PET-MAD-S 1.6 (machine-learned potential) gives Ba₂Zn₄Bi₃P in C222, #21 (biaxially strained by +3% in the (001) plane) (remark: doubtful: it relaxed to a cell whose proportions differ from the given one's by over 8%) an E(ε) − E(0) of 6.227 meV per atom and an average in-plane stress (tensile positive) of 0.854 GPa.

AM05 predicts that TaNi2 in P6/mmm (on the lattice of MoNi2) has a near-Fermi-level density of states (DOS, window half-width ≈ 0.2 eV) of 1.124 states/eV per atom, an average Fermi velocity of 3.742 10⁵ m/s and a largest atomic spin magnetic moment of 0.000 μ_B.

DFT (r2SCAN) predicts that Ga2STe2 in Imm2 has a bulk elastic modulus of 26 GPa.

In experiments on CaTiO3 (orthorhombic perovskite, Pnma), the smallest direct gap is 3.5 eV (Gamma-Gamma, approximate). PBE0+SOC predicts that CaTiO3 in R-3 has a calculated lowest direct bandgap of 6.202 eV.

Measurements on BaPdGe3 (I4mm) find a = 4.551 Å (single crystal, single-crystal X-ray diffraction). DFT (r2SCAN) gives BaPdGe₃ in I4mm, #107 a ρ of 7.033 g/cm³, a mean nearest-neighbor separation of 2.728 angstrom, a cell length a of 4.581 angstrom, a c-axis lattice parameter of 10.39 angstrom and an average of the 5 shortest interatomic distances from the Pd site of 2.553 angstrom.

TPSSh gives Tl₃BiSe₃ in R3m, #160 a calculated E_g of 1.17 eV.

r2SCAN+rVV10 gives RuCoAl in Cmcm, #63 a calculated E_g of 0.00 eV.

DFT (PBEsol) predicts that ZrSi₂CGe₂ in Imm2, #44 (biaxially strained by -1.5% in the (100) plane) (remark: without LO-TO splitting) has a highest phonon wavenumber at q = 0 (without LO–TO splitting) of 816 1/cm.

DFT (PBEsol) gives MgAs2O6 in P-31m a ΔE_f of -1.74 eV/atom.

DFT (r2SCAN) gives LiLuAg2P2 in P-3m1 a calculated lowest direct bandgap of 0.919 eV.

DFT (PBEsol) gives CuHfSn in P6₃mc, #186 a phonon contribution to the basal-plane electrical resistivity at 300 K of 64.74 micro-ohm cm, a c-axis resistivity due to electron-phonon scattering at 300 K of 16.33 micro-ohm cm, a λ_ep of 0.278 and an average distance an electron travels between collisions at 300 K of 7.470 nm.

hybrid DFT (HSE06) gives AlIn₂AuO₆ in P-1, #2 a ΔE_f of -1.49 eV/atom.

DFT (r2SCAN) predicts that Cu₄S₃O in I-42m, #121 (P = 7.5 GPa) (remark: without LO-TO splitting) has a highest phonon wavenumber at q = 0 (without LO–TO splitting) of 444 1/cm.

r2SCAN+SOC predicts that IrPt₃Rh₄ in R-3m, #166 (P = 4.5 GPa) has an average volume per atom of 14.2 Å³/atom.

Experiment gives CuAlTe2 (I-42d) at ambient pressure a band gap of 2.06 eV. DD-r2SCANH predicts that CuAlTe2 in I-42d (at 0.5 GPa) has a calculated E_g of 2.22 eV.

DFT (PBEsol) predicts that Ga₄AlBN₆ in R3, #146 (P = 6 GPa) (remark: without LO-TO splitting) has a highest phonon wavenumber at q = 0 (without LO–TO splitting) of 807 1/cm.